Computed values

| crystal | space group | case | functional | result | observed |
|---|---|---|---|---|---|
| SiNCl | Pca2₁ | - | GGA-PBE | formation energy -1.2 eV per atom | - |
| RbBaSb | F4̄3m | - | r2SCAN+rVV10 | net magnetic moment 0.0 μB per atom | - |
| CsTiF4 | Imma | - | r²SCAN | formation energy -3.5 eV per atom | - |
| Sr2VO3Br | Pmmn | - | r2SCAN+U+rVV10 | formation energy -2.8 eV per atom | - |
| BaCa₂FeTe₄Br | I4/mcm | - | GGA-PBE | volume 32 Å³ per atom | - |
| CdSc₂HfO₆ | R3 | - | r²SCAN | formation energy -3.3 eV per atom | - |
| matlockite-type gadolinium oxychloride | - | - | r2SCAN+rVV10 | density 6.73 g/cm³; energy above competing phases -174 meV/atom; cohesive energy 6.28 eV/atom | - |
| Na2LiCuSe2 | Ibam | - | GGA-PBE | density 3.85 g/cm³; energy above competing phases 15 meV/atom; cohesive energy 2.98 eV/atom | - |
| La3Co2Sb3O14 | R-3m | - | r2SCAN+U | volume 13 Å³ per atom | - |
| nickel selenide (NiSe) | P4/nmm | double counting: fixed, kelvin: 600 | PBEsol+DMFT at 600 K with a fixed double counting, paramagnetic | paramagnet's gap by DMFT 0.0 eV; mass enhancement by DMFT 1.4; electronic heat capacity coefficient γ by DMFT, per formula unit 7.9 mJ/(mol K²); paramagnet's largest lasting local moment along one axis by DMFT 0.2 μB; largest instantaneous local moment along one axis by DMFT 1.08 μB | - |
| PtTh2Cl2 | P-3m1 | - | r²SCAN | volume 30 Å³ per atom | - |
| TiP-type HfAs | - | - | r²SCAN | shear modulus 72 GPa; Young's modulus 184 GPa | - |
| Cs6GaSb3 | P21/m | - | GGA-PBE | volume 47 Å³ per atom | volume 44.01 Å³/atom (diffraction) |
| PbFeF₇ | C2/m | - | r2SCAN+U | formation energy -2.3 eV per atom | - |
| Na3Fe2O4 | C2/c | - | r²SCAN | calculated least direct gap 1.49 eV | - |
| LiNiPO4 | Cmcm | - | r²SCAN | calculated least direct gap 3.05 eV | LiNiPO4 (Pnma): optical gap 5.1 eV (powder, main absorption edge in diffuse reflectance) |
| Y₆Ni₂In | Immm | - | r²SCAN | calculated band gap 0.0 eV | - |
| KNaCd₂P₂ | Pnnm | - | r²SCAN | shear modulus 21 GPa; Young's modulus 51 GPa | - |
| gallium niobate (GaNbO₄) | I4₁md | - | r²SCAN | shear modulus 97.4 GPa; Young's modulus 255 GPa | - |
| NaCoSe | Pmma | - | r²SCAN | net magnetic moment 0.0 μB per atom | - |
| MnCr2O5 | Cc | - | r2SCAN+U | net magnetic moment 0.0 μB per atom | - |
| FeVOF₅ | P2₁ | - | GGA-PBE | density 3.18 g/cm³; energy above competing phases 1 meV/atom; cohesive energy 4.86 eV/atom; states at Fermi level 0.23 per eV per atom | - |
| NaGaOS | Pmc21 | - | GW (G0W0@r2SCAN) | calculated band gap 4.9 eV | - |
| Fe₃Ge₂As | P6/mmm | - | r²SCAN | density 7.28 g/cm³; energy above competing phases 67 meV/atom; cohesive energy 4.11 eV/atom; states at Fermi level 0.27 per eV per atom | - |